Calculations on the V_N⁰ defect (next to 1 Si) in ZnSiN₂ (zinc silicon nitride) (P3m1, no. 156) (36-atom cell, μi = μi(pure element)) with SevenNet-0 (machine-learned potential) yield a defect formation energy of 1.75 eV.
Calculations on the (11-20) surface of GaAlAs2 (R3m) (8.0 Å film) with DFT (PBEsol) yield an ionization energy of 5.18 eV.
Calculations on a (001) slab of B1 zirconium(III) nitride (6.8 Å thick film) with r2SCAN meta-GGA yield a mean distance to the nearest neighbour of 2.228 Å, a distance between the film's outermost nuclei of 4.726 Å and a shortest distance between two atoms of 2.156 Å.
Calculations on the (110) surface of RbNaF2 (P4/mmm) (13.2 Å film) with PET-MAD-S 1.6 (machine-learned potential) yield a surface energy of 0.00 J/m2.
With SevenNet-l3i5 (machine-learned potential), we obtain for MnFeNi (P3m1) a shear modulus (Hill average) of 113.0 GPa, a Young's modulus (Hill average) of 287.2 GPa, an elastic constant C11 of 362.4 GPa, an elastic constant C12 of 126.6 GPa, an elastic constant C13 of 103.2 GPa and an elastic constant C33 of 494.5 GPa. Experiment gives MnFeNi (alloy, Fm-3m) a shear modulus of 76.1 GPa (293 K).
Calculations on a (100) slab of tetragonal zirconium oxide sulfide (14.4 Å thick film) with DFT-LDA yield an ionization energy of 6.26 eV.
With PW91, we obtain for a (010) slab of Pd₃P (Pnma, no. 62) (11.1 Å thick film) a density of states within about 0.2 eV of the Fermi level of 0.339 states/eV per atom.
Calculations on a (100) slab of KNi₂Se₂ (I4/mmm, no. 139) (5.8 Å thick film) with WC yield a surface energy of 0.58 J/m2.